## SrIBr (Pnma)
r2SCAN meta-GGA results
mass density: 4.809 g/cm³
mean NN distance: 3.286 Å
length of lattice vector a: 8.507 Å
unit-cell parameter b: 4.864 Å
cell length c: 9.828 Å
average distance d_avg from Sr to the 9 nearest atoms: 3.400 Å

## LiCdPTe4 (I-4)
r2SCAN meta-GGA results
mass density: 4.579 g/cm³
mean NN distance: 2.563 Å
length of lattice vector a: 6.758 Å
cell length c: 10.49 Å
d_avg (Te site to first-shell neighbours): 2.468 Å

## GeSnS2Te2 (P3m1)
r²SCAN+D3(BJ) results
mass density: 5.453 g/cm³
mean NN distance: 2.683 Å
length of lattice vector a: 3.753 Å
cell length c: 12.75 Å
mean distance between the germanium site and the 6 closest atoms: 2.767 Å

## Cu2ZnGeTe3S (Cm)
r2SCAN meta-GGA results
mass density: 5.690 g/cm³
mean NN distance: 2.404 Å
length of lattice vector a: 8.228 Å
unit-cell parameter b: 8.303 Å
cell length c: 7.087 Å
cell angle beta (conventional cell): 124.9 deg

## MgTa2Se6 (Imm2)
r2SCAN meta-GGA results
mass density: 6.332 g/cm³
mean NN distance: 2.494 Å
length of lattice vector a: 7.183 Å
unit-cell parameter b: 9.514 Å
cell length c: 6.601 Å
d_avg (Se site to first-shell neighbours): 2.592 Å

## BaCaZn2Si2 (P-3m1)
r2SCAN meta-GGA results
mass density: 4.243 g/cm³
mean NN distance: 2.754 Å
length of lattice vector a: 4.276 Å
cell length c: 9.003 Å
mean distance between the silicon site and the 3 closest atoms: 2.470 Å

## CoZnSi (P2_1/m)
DFT (PBEsol) results
mass density: 6.342 g/cm³
mean NN distance: 2.303 Å
length of lattice vector a: 4.515 Å
unit-cell parameter b: 3.819 Å
cell length c: 4.905 Å
cell angle beta (conventional cell): 109.3 deg

## Ag3Cu (P6_3/mmc)
r2SCAN meta-GGA results
mass density: 10.08 g/cm³
mean NN distance: 2.789 Å
length of lattice vector a: 5.668 Å
cell length c: 4.584 Å
mean distance between the silver site and the 12 closest atoms: 2.828 Å

## MgSnO3 (Imma)
r2SCAN meta-GGA results
mass density: 5.591 g/cm³
mean NN distance: 2.016 Å
length of lattice vector a: 5.582 Å
unit-cell parameter b: 7.813 Å
cell length c: 5.203 Å
average distance d_avg from Mg to the 5 nearest atoms: 2.125 Å

## Fr3YF6 (I4/m)
r2SCAN meta-GGA results
mass density: 5.836 g/cm³
mean NN distance: 2.441 Å
length of lattice vector a: 6.951 Å
cell length c: 10.27 Å
mean distance between the yttrium site and the 6 closest atoms: 2.177 Å

## Y2PdRh (P4/mmm)
r2SCAN meta-GGA results
mass density: 7.770 g/cm³
mean NN distance: 2.978 Å
length of lattice vector a: 3.438 Å
cell length c: 6.998 Å
mean distance between the rhodium site and the 8 closest atoms: 2.960 Å

## KAgC2 (P4_2/mmc)
HSE06 hybrid DFT results
mass density: 2.702 g/cm³
mean NN distance: 1.945 Å
length of lattice vector a: 5.254 Å
cell length c: 7.614 Å
mean distance between the silver site and the 2 closest atoms: 2.010 Å

## Mo2RhCu (Pmmm)
r2SCAN meta-GGA results
mass density: 10.60 g/cm³
mean NN distance: 2.618 Å
length of lattice vector a: 2.682 Å
unit-cell parameter b: 3.969 Å
cell length c: 5.273 Å
mean distance between the copper site and the 12 closest atoms: 2.703 Å

## Nb2O5 (Pmmn)
r²SCAN+D3(BJ) results
mass density: 4.524 g/cm³
mean NN distance: 1.855 Å
length of lattice vector a: 3.815 Å
unit-cell parameter b: 12.90 Å
average distance d_avg from Nb to the 5 nearest atoms: 1.968 Å
expt.: Nb2O5 (phase not stated): density 4.47 g/cm³ (given as specific gravity)

## WAg2Cu (P4/mmm)
DFT (PBEsol) results
mass density: 12.87 g/cm³
mean NN distance: 2.701 Å
length of lattice vector a: 2.704 Å
cell length c: 8.171 Å
mean distance between the silver site and the 12 closest atoms: 2.768 Å

## CuZr2N (R-3m)
r2SCAN meta-GGA results
mass density: 7.033 g/cm³
mean NN distance: 2.405 Å
length of lattice vector a: 3.277 Å
cell length c: 19.80 Å
mean distance between the copper site and the 12 closest atoms: 3.023 Å

## Hf4Ir4BiSb3 (P-43m)
r2SCAN meta-GGA results
mass density: 13.48 g/cm³
mean NN distance: 2.728 Å
length of lattice vector a: 6.328 Å
average distance d_avg from Sb to the 4 nearest atoms: 2.729 Å
average distance d_avg from Bi to the 4 nearest atoms: 2.776 Å

## Ti2NbMoN2 (Imm2)
r2SCAN meta-GGA results
mass density: 6.785 g/cm³
mean NN distance: 2.045 Å
length of lattice vector a: 4.200 Å
unit-cell parameter b: 4.257 Å
cell length c: 8.557 Å
mean distance between the niobium site and the 3 closest atoms: 2.103 Å

## LaYV2O8 (I-4m2)
DFT (PBEsol) results
mass density: 4.513 g/cm³
mean NN distance: 1.823 Å
length of lattice vector a: 7.272 Å
cell length c: 6.370 Å
average distance d_avg from Y to the 8 nearest atoms: 2.387 Å
average distance d_avg from La to the 8 nearest atoms: 2.457 Å

## NbW2RuN4 (P3m1)
DFT (PBEsol) results
mass density: 12.65 g/cm³
mean NN distance: 2.118 Å
length of lattice vector a: 2.872 Å
cell length c: 11.34 Å
mean distance between the tungsten site and the 6 closest atoms: 2.163 Å

## Sn7C (Cm)
r2SCAN meta-GGA results
mass density: 5.894 g/cm³
mean NN distance: 2.532 Å
length of lattice vector a: 16.11 Å
unit-cell parameter b: 4.391 Å
cell length c: 7.482 Å
cell angle beta (conventional cell): 116.2 deg

## Ga2Zn (C2/m)
DFT (PBEsol) results
mass density: 6.867 g/cm³
length of lattice vector a: 4.883 Å
unit-cell parameter b: 2.786 Å
cell angle beta (conventional cell): 101.8 deg
mean distance between the zinc site and the 12 closest atoms: 2.813 Å

## CdHg4Se4Te (Cm)
DFT (PBEsol) results
mass density: 7.582 g/cm³
mean NN distance: 2.666 Å
length of lattice vector a: 14.53 Å
unit-cell parameter b: 4.389 Å
cell length c: 10.73 Å
cell angle beta (conventional cell): 119.6 deg

## Cd9InSb2 (P-3m1)
r2SCAN meta-GGA results
mass density: 7.868 g/cm³
mean NN distance: 3.002 Å
length of lattice vector a: 7.006 Å
cell length c: 6.802 Å
mean distance between the cadmium site and the 12 closest atoms: 3.271 Å

## Ga5P2AsSb2 (I-4m2)
r2SCAN meta-GGA results
mass density: 5.049 g/cm³
mean NN distance: 2.476 Å
length of lattice vector a: 4.081 Å
cell length c: 28.78 Å
mean distance between the gallium site and the 4 closest atoms: 2.500 Å

## Zn2Si2P3Sb (C2)
r2SCAN meta-GGA results
mass density: 4.010 g/cm³
mean NN distance: 2.324 Å
length of lattice vector a: 12.07 Å
unit-cell parameter b: 5.527 Å
cell length c: 5.573 Å
cell angle beta (conventional cell): 116.5 deg

## cubic Tl2SiF6 (Fm-3m)
HSE06 hybrid DFT results
mass density: 5.699 g/cm³
mean NN distance: 2.008 Å
length of lattice vector a: 8.626 Å
mean distance between the thallium site and the 12 closest atoms: 3.084 Å
expt.: density 5.72 g/cm³, a = 8.6 Å (J1_1 (K2PtCl6 type), diffraction)

## wurtzite CdTe (P63mc)
HSE06 hybrid DFT results
mass density: 5.634 g/cm³
mean NN distance: 2.841 Å
length of lattice vector a: 4.637 Å
cell length c: 7.598 Å
mean distance between the tellurium site and the 4 closest atoms: 2.843 Å
expt.: density 5.9 g/cm³ (wurtzite, 300 K), a = 4.57, c = 7.47 Å

## MgRh2Al (P4/mmm)
r2SCAN meta-GGA results
mass density: 7.672 g/cm³
mean NN distance: 2.597 Å
length of lattice vector a: 3.009 Å
cell length c: 6.144 Å
mean distance between the rhodium site and the 13 closest atoms: 2.763 Å

## KZrNO5 (C2/c)
r2SCAN meta-GGA results
mass density: 3.749 g/cm³
mean NN distance: 1.655 Å
length of lattice vector a: 6.806 Å
unit-cell parameter b: 8.914 Å
cell length c: 7.379 Å
cell angle beta (conventional cell): 117.4 deg

## CsLiAg2Te2 (P-3m1)
HSE06 hybrid DFT results
mass density: 5.684 g/cm³
mean NN distance: 3.028 Å
length of lattice vector a: 4.754 Å
cell length c: 9.118 Å
mean distance between the lithium site and the 12 closest atoms: 3.151 Å

## CaAl2Ge2 (P-3m1)
r2SCAN meta-GGA results
mass density: 3.692 g/cm³
mean NN distance: 2.637 Å
length of lattice vector a: 4.170 Å
cell length c: 7.148 Å
mean distance between the calcium site and the 6 closest atoms: 3.048 Å
expt.: a = 4.175, c = 7.173 Å (powder, X-ray diffraction)